{"formula": "MgGa2I4", "sg": "C2/m", "xc": "DD-r²SCANH with spin-orbit coupling", "calculated band-gap energy [eV]": 3.07}
{"formula": "K₃P₄F₃", "sg": "P2/m, #10", "xc": "r²SCAN+rVV10", "calculated Kane energy parameter of the lowest vertical band-to-band transition [eV]": 0.00}
{"formula": "Co2Si-type SnPd₂", "xc": "r²SCAN", "formation enthalpy [eV per atom]": -0.52}
{"formula": "AlNb₁₂SiSb₂", "sg": "Fm3̄, #202", "xc": "PBEsol", "formation enthalpy [eV per atom]": -0.30}
{"formula": "SnNb₁₂Ge₂Te", "sg": "Fm3̄, #202", "xc": "r²SCAN", "net magnetic moment μ [Bohr magnetons per atom]": 0.07}
{"formula": "Si(OH)F3", "sg": "C2221", "xc": "r²SCAN+rVV10", "formation enthalpy [eV per atom]": -2.77}
{"formula": "lithium indium oxide", "sg": "R3̄m, #166", "xc": "a calculation of effective masses (r²SCAN on HSE06's structure, without spin-orbit coupling)", "average effective mass of holes [m₀]": 1.65, "electron DOS mass [m₀]": 0.36, "minimum directional electron effective mass [m₀]": 0.34, "largest principal value of the conduction-band effective mass tensor [m₀]": 0.42, "energy separation to the next conduction band at the CBM [eV]": 3.32, "hole DOS mass [m₀]": 11.31}
{"formula": "cubic boron arsenide", "sg": "F4̄3m, #216", "case": "gap: HSE06, wavelength: 589, thickness: 500", "xc": "r²SCAN with independent particles and HSE06's gap, at long wavelengths", "n(0) (IPA)": 2.91, "zero-frequency birefringence at the independent-particle level": 0.000, "measured": "refractive index 3.02 (single crystal, at 778 nm, Brewster angle)"}